Simulation summary

RuSi2 (space group C2/m) by r2SCAN -> volume 13.9 Å³/atom
MgZn3O4 (space group I-42m) by HSE06 -> calculated least direct gap 3.10 eV; vs lab value: MgZn3O4 (alloy, P63mc): band gap 3.83 eV (film, optical absorption)
Sc2Ni (space group Fd-3m), compare: structure by RPBE -> band gap in RPBE 0.00 eV; vs lab value: band gap 0 eV (fcc, a metal, no gap)
CoW2TaB3 (space group Cmcm) by r2SCAN (remark: the magnetic order is undecided) -> largest atomic moment 0.45 μB, magnetisation 0.09 T, size of the spin polarisation at Fermi level 2 %, lead of parallel spins over the best other order 5 meV per magnetic atom
vaterite-type lutetium orthoborate (space group C2/c) by HSE06 -> calculated least direct gap 7.46 eV, calculated band gap with spin-orbit coupling 7.37 eV
CdBeTe2 (space group I-42d) by HSE06 with spin-orbit coupling where it matters, at 300 K -> density-of-states mass of the holes in HSE06 0.54 mₑ
Nb4Tl5Se8 (space group R3m), (0001) facet by r2SCAN+rVV10 -> surface energy 0.27 J/m2
Mg2NiO4 (space group P4122) by r2SCAN -> shear modulus 74 GPa, Young's modulus 194 GPa
HfSc2Ge4Se9 (space group P-1), (10-1) facet by r2SCAN+rVV10 -> surface energy 0.40 J/m2
HfMnO3 (space group Pba2) by r2SCAN+U -> volume 12.4 Å³/atom
K2BaSiTe4 (space group P-421c) by r2SCAN -> density 4.21 g/cm³, energy above competing phases 23 meV/atom, cohesive energy 3.30 eV/atom
AlTa3C (space group Cmcm) by r2SCAN -> volume 14.8 Å³/atom
Ag2RaSiSe4 (space group I222) by r2SCAN+rVV10 -> density 6.11 g/cm³, energy above competing phases -11 meV/atom, cohesive energy 3.85 eV/atom
CdLa2BaSe5 (space group I4/mcm) by r2SCAN+rVV10 -> bulk modulus 51 GPa
MgSc2HfTe6 (space group C2/m) by r2SCAN+rVV10 -> bulk modulus 33 GPa
PbThCl6 (space group P-31c) by HSE06 -> calculated least direct gap 5.05 eV
Mo6NiTe8 (space group P-1) by r2SCAN -> shear modulus 24 GPa, Young's modulus 62 GPa
rubidium cadmium tribromide (space group Pnma) by HSE06 -> calculated band gap 2.62 eV
NaLiMgSiTe4 (space group P21/c) by HSE06 -> net magnetic moment 0.00 μB/atom
Zn4HgTe3Se2 (space group P1) by r2SCAN+rVV10 -> binding energy of a hydrogen-like donor 9.3 meV, orbital radius of a hydrogen-like donor 65.0 Å, static permittivity that screens a point charge 11.9
Ru2TaO6 (space group P42/mnm) by r2SCAN -> shear modulus 94 GPa, Young's modulus 251 GPa
Co4Sb9As3 (space group R-3) by r2SCAN+rVV10 -> volume 21.4 Å³/atom
BiYO4 (space group I41/a) by G0W0 from r2SCAN -> calculated band gap by G0W0 2.59 eV
zinc metal (space group P63/mmc), face: (0 0 1) by r2SCAN (remark: with most of the surface rearranged) -> mean surface energy of the equilibrium shape 0.54 J/m², share of the equilibrium shape on its main form of face 50 %, flatness of the equilibrium shape 1.85, elongation of the equilibrium shape 1, formation energy of a 5 nm particle 0.080 eV per atom, share of the equilibrium shape on {001} 48 %; vs lab value: Zn (phase not stated): mean surface energy 0.83 J/m² (at the melting point)